With r²SCANh, we obtain for Cs2PdF6 (P-3m1) a calculated bandgap energy of 3.85 eV. With HSE06, we obtain for Ga2AlP3 (P3m1) (+2% equibiaxial strain in (0001)) a calculated bandgap energy of 2.17 eV. Calculations on Cu2ZnGeSeSTe2 (Cm) with TASK yield a calculated bandgap energy of 0.15 eV. With HSE06, we obtain for ordered BeSe0.4Te0.6 (I-4m2) (at 3 gigapascals) a calculated bandgap energy of 2.52 eV. In experiments on MgSiP2 (I-42d), the band gap is 2.34 eV (chalcopyrite, UV-vis-NIR transmittance). With HSE06, we obtain for chalcopyrite MgSiP2 (I-42d) a calculated bandgap energy of 2.03 eV. With r2SCAN, we obtain for ordered Hf0.5Zr0.5STe (P-3m1) a calculated bandgap energy of 0.00 eV. Calculations on SbPO4 (Cmcm) with BLYP yield a calculated bandgap energy of 3.87 eV. With HSE06, we obtain for Cs2PbMnBr6 (P-3m1) a calculated bandgap energy of 4.48 eV. Calculations on PbSn4S5 (C2/m) (lattice fixed to that of PbSn4Se5) with HSE06 yield a calculated bandgap energy of 0.37 eV. With HSE06, we obtain for ZrTaAu (P4/nmm) a calculated bandgap energy of 0.00 eV. When BaSi2 (phase not stated) is measured, the band gap is 1.3 eV (indirect, approximate). Calculations on BaSi2 (P63mc) with HSE06 yield a calculated bandgap energy of 0.00 eV. Calculations on CaSnP2O8 (C2/m) with WC yield a calculated bandgap energy of 3.63 eV.